DFT results

| crystal | space group | system | measured | functional | remark | average volume per atom [Å³/atom] |
|---|---|---|---|---|---|---|
| BaPd₂P₄ | I4/mmm, No. 139 | - | - | BEEF-vdW | - | 20.6 |
| ordered Sc₀.₆In₀.₄N | R-3m, No. 166 | - | - | BEEF-vdW | - | 12.2 |
| Cu2O | Pn-3m | +0.75% uniaxial strain along [111] | unstrained Cu2O (Pn-3m): volume 12.96 Å³/atom (diffraction) | DFT (PBEsol) | - | 12.6 |
| ordered In₀.₅Al₀.₅P₀.₅As₀.₅ | Pmm2, No. 25 | -0.75% uniaxial deformation along [001] | - | r2SCAN meta-GGA | - | 24.2 |
| VCo₃S₄ | P-43m, No. 215 | - | - | HSE06 hybrid DFT | - | 16.6 |
| V₂NbMoSi₄ | Pmm2, No. 25 | - | - | HSE06 hybrid DFT | - | 14.0 |
| B2CO | I-42d | at 10 GPa | - | SevenNet-l3i5 (machine-learned potential) | - | 6.1 |
| Ba₃In₂As₃P | C2, No. 5 | at a pressure of 3 GPa | - | HSE06 hybrid DFT | - | 29.9 |
| ordered Ga₀.₂Al₀.₈Sb | I-4, No. 82 | - | - | DFT (PBEsol) | - | 29.1 |
| Nb2AlMo | P4/mmm | - | - | r2SCAN meta-GGA | - | 16.8 |
| NiAg₄ | I4/m, No. 87 | - | - | mBEEF | - | 15.9 |
| MgHfRh4Zn2 | P4/mmm | - | - | MACE-MPA-0 (machine-learned potential) | - | 14.9 |
| Na₂YLiI₅Br | P1, No. 1 | - | - | HSE06 hybrid DFT | - | 37.9 |
| SrNi₂Zn₂ | Fmmm, No. 69 | - | - | BEEF-vdW | - | 18.4 |
| Ag₃Al₅ | Amm2, No. 38 | - | - | AM05 | - | 16.2 |
| GaAlNP | Pmc2₁, No. 26 | - | - | MS0 | - | 15.2 |
| BaGd₂O₃ | C2/m, No. 12 | - | - | SevenNet-0 (machine-learned potential) | - | 17.1 |
| Hf₂RuN₃ | I4/mmm, No. 139 | - | - | DFT (PBEsol) | - | 11.0 |
| Tl2PBi | I-42d | - | - | MACE-MPA-0 (machine-learned potential) | - | 34.2 |
| K3LuNb2O8 | P-3m1 | - | - | r2SCAN+D3(BJ)-ATM | - | 16.9 |
| Cr₂MoCo | Fm-3m, No. 225 | - | - | r2SCAN meta-GGA | doubtful | 12.6 |
| B20 RuGe | P213 | -1% uniaxial strain along [110] | - | SevenNet-0 (machine-learned potential) | - | 14.7 |
| MgPt5 | Cmmm | +1.5% uniaxial strain along [100] | - | HSE06 hybrid DFT | - | 15.1 |
| 2H-ScCuO₂ | P6₃/mmc, No. 194 | - | volume 12.78 Å³/atom (200 K, diffraction) | DFT (PBEsol) | - | 12.6 |
| ordered W₀.₂₅Mo₀.₇₅S₂ | P-6m2, No. 187 | - | - | rVV10 | - | 18.6 |
| ScBiO₃ | Cc, No. 9 | - | ScBiO3 (C2): volume 13.73 Å³/atom (diffraction) | PET-OMAD-S (machine-learned potential) | - | 13.4 |
| ordered Mg₀.₂₅Cd₀.₇₅S₀.₇₅Se₀.₂₅ | Pm, No. 6 | - | - | MS1 | - | 25.8 |
| Ga2SbSe4 | I4/m | - | - | PET-MAD-S 1.6 (machine-learned potential) | - | 27.1 |
| BeAg₂PbS₄ | I-4, No. 82 | - | - | PET-OMAD-S (machine-learned potential) | - | 21.2 |
| Hf₂Pt₃Al | R-3m, No. 166 | - | - | r2SCAN+D3(BJ) | - | 16.6 |
| Pb₃ZnS₄ | Amm2, No. 38 | - | - | MACE-MPA-0 (machine-learned potential) | - | 26.0 |
| Pt8Ni2ZnHg | I4/mmm | - | - | HISS | - | 14.8 |